r²SCAN predicts that Mg2InVO6 [R3] has an energy of formation of -2.53 eV/atom.
MACE-MPA-0+D3(BJ) (machine-learned potential) predicts that tetragonal AgInGeS4 [I-4, #82] has an energy of formation of -0.46 eV/atom.
GGA-PBEsol predicts that YNi$_{2}$B$_{2}$ [Fddd, no. 70] (+2% uniaxial strain along [001], other dimensions held) has a density of states within about 0.2 eV of the Fermi level of 0.597 states/eV per atom, an energy relative to the unstrained cell of 3.517 meV/atom and a uniaxial stress, positive in tension of 4.355 GPa.
HSE predicts that SnCd5Se5Te [P2/m] (at 3 GPa) has a calculated band gap of 0.00 eV.
HSE gives YBr$_{3}$ [P6$_{3}$/m, no. 176] (on the lattice of CeBr3) a calculated band gap of 4.40 eV.
AM05 predicts that ScPb$_{2}$TaO$_{6}$ [P4/mbm, no. 127] has a hole mass (harmonic mean over directions) of 0.713 m_e.
GGA-PBEsol gives Ni$_{7}$Ge [Pmm2, no. 25] an energy of formation of -0.13 eV/atom.
r²SCAN+rVV10 gives NiTlTe [C2/m] a calculated band gap of 0.00 eV.
HSE gives Bi12HfO20 [I23] a calculated band gap of 3.37 eV.
In the lab, C14H12F12I2N2 (P-1) shows a = 5.241, b = 9.739, c = 10.387 Å (single crystal, 90 K, single-crystal XRD, on the paper's own axes). r²SCAN+D3(BJ) gives C$_{14}$H$_{12}$F$_{12}$I$_{2}$N$_{2}$ [P-1, no. 2] (at 6 GPa) a lattice constant a of 4.671 Å, a lattice constant b of 8.850 Å, a lattice constant c of 10.03 Å, a density of 2.950 g/cm³, a mean distance to the nearest neighbour of 1.253 Å and a shortest distance from I to its first shell of neighbours of 2.148 Å.
HSE predicts that ScTiNi [Pnma, no. 62] has a density of states within about 0.4 eV of the Fermi level of 0.444 states/eV per atom, a shear modulus (Hill average) of 49.80 GPa, a Young's modulus (Hill average) of 130.7 GPa, a Poisson's ratio (Hill average) of 0.312, a longitudinal speed of sound in a polycrystal of 6.029 km/s and a transverse speed of sound in a polycrystal of 3.151 km/s.
r²SCAN gives Sc$_{4}$CuSeS$_{2}$ [P2/m, no. 10] an energy of formation of -1.53 eV/atom.
r²SCAN gives ordered Cs$_{2}$AuAs$_{0.5}$P$_{0.5}$ [Amm2, no. 38] (-1.6% uniaxial strain along [100]) a mean electron mass of 0.40 m_e.
PBE0 gives GeSi5 [C222] (-1.5% biaxial strain in the (001) plane) a calculated smallest direct gap of 1.675 eV.
r²SCAN predicts that Ba$_{2}$TiSnO$_{6}$ [P4/mmm, no. 123] (+5.4% shear strain between [001] and [110]) has a mean electron mass of 0.40 m_e.
SOGGA11 predicts that Ag5Cu3 [P4/mmm] has a density of states within about 0.2 eV of the Fermi level of 0.295 states/eV per atom.
MS-PBEl predicts that hexagonal-diamond Ge [P63/mmc] (+4.5% biaxial strain in the (11-20) plane, other dimensions held) has a mean in-plane stress, positive in tension of 6.239 GPa.
PBEsol+DMFT gives Y$_{3}$Ni$_{2}$MnAl$_{3}$ [P-62m, no. 189] (-1.5% biaxial strain in the (0001) plane) a largest lasting moment of a d shell in the paramagnet of 2.705 μB and a largest instantaneous moment of a d shell of 3.040 μB.
r²SCAN+rVV10 gives CuIn$_{2}$S$_{4}$ [P6$_{3}$mc, no. 186] a density of states within about 0.4 eV of the Fermi level of 0.406 states/eV per atom, a spin polarisation near the Fermi level of -24.55 % and a largest spin moment on one atom of 0.135 μB.
PET-OMat-S (machine-learned potential) predicts that LuPd$_{5}$Ge$_{2}$ [Immm, no. 71] (remark: without LO-TO splitting) has a top optical phonon of 265 cm-1.
HSE gives Bi2Si3O9 [P63/m] (at 6 GPa) a calculated band gap of 4.96 eV.
r²SCANh gives Li2NiBr5 [Cm] a net moment of 0.00 μB/atom.
GW (G0W0@HSE06) gives SnWO$_{5}$ [C2, no. 5] (+3% uniaxial strain along [010], other dimensions held) a calculated smallest direct gap of 4.452 eV.
HSE predicts that BaCa3O4 [Cmmm] has a calculated band gap of 4.33 eV.